First-principles data

bcc K; DFT-PBE; compression modulus: 4 GPa; vs lab value: bulk modulus 3.2 GPa (300 K)
Ga2PSb (No. 115); DFT-PBE; mean atomic volume: 25 Å^3/atom
CSn3O8 (No. 160); MACE-MPA-0 (machine-learned potential); mean atomic volume: 23 Å^3/atom
InGa2NAs2 (P3m1); DFT-PBE; compression modulus: 64 GPa
CrWO6 (No. 123); DFT-PBEsol; ρ: 5.383 g/cm³; mean distance to the closest neighbouring atom: 1.834 Å; lattice constant a: 3.726 Å; cell parameter along the c axis: 7.372 Å; mean bond length between the Cr site and its 6 nearest neighbours: 1.837 Å
TiPdSi2 (P4/mmm); DFT (LDA); enthalpy of formation: -0.6 eV atom⁻¹
MnCr2O4 (F-43m); DFT-PBEsol (remark: doubtful); m_h* (harmonic average over directions): 2.726 m₀
NbHfCaLiO6 (No. 216); DFT (LDA); conduction-band effective mass: 0.47 m₀
TaSiC2 (Pm); DFT-PBE (remark: doubtful: it includes the strain energy of another functional's geometry); enthalpy of formation: 0.0 eV atom⁻¹
CuPt-ordered Ga2PAs, biaxially strained by +2.25% in the (0001) plane, cell otherwise fixed; HSE06@PBE; calculated bandgap energy: 1.1 eV; vs lab value: unstrained Ga2PAs (alloy, F-43m): band gap 2.0 eV (300 K)
HfGeO4 (No. 123); DFT (r2SCAN); ρ: 8.797 g/cm³; mean distance to the closest neighbouring atom: 2.111 Å; lattice constant a: 3.475 Å; cell parameter along the c axis: 4.925 Å; mean bond length between the Ge site and its 8 nearest neighbours: 2.102 Å
NbHfCN (No. 160); r2SCAN+rVV10; density of states within about 0.2 eV of the Fermi energy: 0.323 states/eV per atom; average band velocity magnitude at E_F: 6.774 10⁵ m/s
cubic ZrN, (001) plane strained biaxially by +2%; DFT-PBE; ρ: 6.973 g/cm³; mean distance to the closest neighbouring atom: 2.280 Å; smallest first-neighbour distance of zirconium: 2.280 Å; d_max from Zr to its first coordination shell: 2.344 Å; strain component in the direction normal to (001): -0.774 %; vs lab value: unstrained ZrN (fcc, Fm-3m): density 7.09 g/cm³
MoTi3Si3Ge (No. 6); PET-MAD-S 1.6 (machine-learned potential); enthalpy of formation: -0.4 eV atom⁻¹
AlGaIn2P4 (No. 160); r2SCAN+D3(BJ); mean atomic volume: 23 Å^3/atom
WHfC (No. 156); DFT (r2SCAN); density of states within about 0.2 eV of the Fermi energy: 0.232 states/eV per atom; average band velocity magnitude at E_F: 2.391 10⁵ m/s